{"compound": "HfZrC2", "space_group": "P4/mmm, #123", "system": "(110) surface, d_slab = 7.0 Å", "method": "GGA-PBE", "density of states within about 0.2 eV of the Fermi level [states/eV per atom]": 0.195}
{"compound": "HfTa2C3", "space_group": "I4/mmm, #139", "system": "(001) surface, d_slab = 20.2 Å", "method": "r2SCAN+SOC", "density of states within about 0.2 eV of the Fermi level [states/eV per atom]": 0.312}
{"compound": "BaMn2P2", "space_group": "I4/mmm, #139", "measured": "BaMn2P2 (ThCr2Si2-type tetragonal, I4/mmm): ordered moment = 4.2 μB (powder, for Mn, neutron diffraction)", "method": "vdW-DF-C09", "density of states within about 0.2 eV of the Fermi level [states/eV per atom]": 0.661, "spin polarisation near the Fermi level [%]": -41.06, "largest spin moment on one atom [μB]": 1.379}
{"compound": "VNbC2", "space_group": "P4/mmm", "system": "(110) surface, 8.7 Å film", "method": "GGA-PBEsol", "density of states within about 0.2 eV of the Fermi level [states/eV per atom]": 0.555}
{"compound": "TiSSe", "space_group": "P3m1, #156", "system": "two-dimensional crystal, 1L nanosheet", "method": "PBE+D3(BJ)", "density of states within about 0.2 eV of the Fermi level [states/eV per atom]": 0.259}
{"compound": "PdNiGe", "space_group": "Amm2", "system": "(010) surface, 22.2 Å film", "method": "GGA-PBE", "density of states within about 0.2 eV of the Fermi level [states/eV per atom]": 0.336}
{"compound": "SrCuFeO3", "space_group": "Amm2", "system": "(010) surface, 3.9 Å film", "method": "GGA-PBE", "density of states within about 0.2 eV of the Fermi level [states/eV per atom]": 0.306, "spin polarisation near the Fermi level [%]": 53.08, "largest spin moment on one atom [μB]": 3.287}
{"compound": "PtNiGeSi", "space_group": "Pmn21, #31", "system": "(100) surface, d_slab = 5.3 Å", "method": "GGA-PBEsol", "density of states within about 0.2 eV of the Fermi level [states/eV per atom]": 0.452}